{"compound": "Ba2 O6 Te1 V1", "space_group": "R-3m", "method": "DFT (r2SCAN)", "highest spin magnetic moment among all atomic sites [μB]": 2.550}
{"compound": "Cu1 O16 P4 V3", "space_group": "Pm", "method": "DFT (r2SCAN)", "highest spin magnetic moment among all atomic sites [μB]": 1.860}
{"compound": "Cs2 F7 Mn1 Rb1", "space_group": "P4/mbm", "method": "DFT (r2SCAN)", "highest spin magnetic moment among all atomic sites [μB]": 2.820}
{"compound": "Cd1 Mn1 Se2", "space_group": "P3m1", "method": "rSCAN", "highest spin magnetic moment among all atomic sites [μB]": 4.424}
{"compound": "α-NaVO2", "system": "(001) in-plane biaxial strain of +3%, no out-of-plane cell relaxation", "method": "DFT (PBEsol)", "remark": "not the ground state", "highest spin magnetic moment among all atomic sites [μB]": 1.830, "energy relative to the unstrained structure [meV per atom]": 16.41, "average of the two in-plane principal stresses (tension taken as positive) [GPa]": 8.158, "experiment": "unstrained NaVO2 (C2/m): ordered moment = 0.98 μB (powder, for V)"}
{"compound": "silver chromium disulfide", "space_group": "R3m", "method": "DFT (PBE)", "highest spin magnetic moment among all atomic sites [μB]": 2.943, "experiment": "ordered moment = 2.66 μB (for Cr, 1.5 K, neutron powder diffraction)"}
{"compound": "H4FeO2Cl2", "space_group": "C2/m", "system": "+1.5% biaxial strain in the (010) plane", "method": "hybrid DFT (HSE06)", "highest spin magnetic moment among all atomic sites [μB]": 3.410}
{"compound": "Al1 In1 Ni2 O5", "space_group": "P6_3/mmc", "method": "DFT (r2SCAN)", "highest spin magnetic moment among all atomic sites [μB]": 1.630}
{"compound": "CsCuFeF6", "space_group": "C2/c", "method": "DFT (r2SCAN)", "highest spin magnetic moment among all atomic sites [μB]": 4.240}
{"compound": "Fe2 O5 Sb1", "space_group": "I4_1/amd", "method": "SCAN", "highest spin magnetic moment among all atomic sites [μB]": 3.914}
{"compound": "BiMn2SbO6", "space_group": "R3", "system": "+2.25% biaxial strain in the (0001) plane, other dimensions held", "method": "PBE+U", "highest spin magnetic moment among all atomic sites [μB]": 4.020}
{"compound": "Tl2MnNb6O18", "space_group": "P-3m1", "method": "PBE+U", "highest spin magnetic moment among all atomic sites [μB]": 3.000}
{"compound": "Mg2 Mn3 O8", "space_group": "C2/m", "method": "WC", "highest spin magnetic moment among all atomic sites [μB]": 2.708}
{"compound": "chromium(III) telluride", "space_group": "P-31c", "method": "HSEsol", "highest spin magnetic moment among all atomic sites [μB]": 3.399, "experiment": "ordered moment = 2.78 μB (for Cr, the largest of three Cr sites, by neutron scattering, on a single crystal)"}
{"compound": "TlV2CrF11", "space_group": "C2/m", "method": "DFT (r2SCAN)", "highest spin magnetic moment among all atomic sites [μB]": 2.840}
{"compound": "BFO", "space_group": "R3c", "system": "ferromagnetic order", "method": "hybrid DFT (HSE06)", "highest spin magnetic moment among all atomic sites [μB]": 4.010, "experiment": "BiFeO3 (R3c): ordered moment = 3.75 μB (for Fe)"}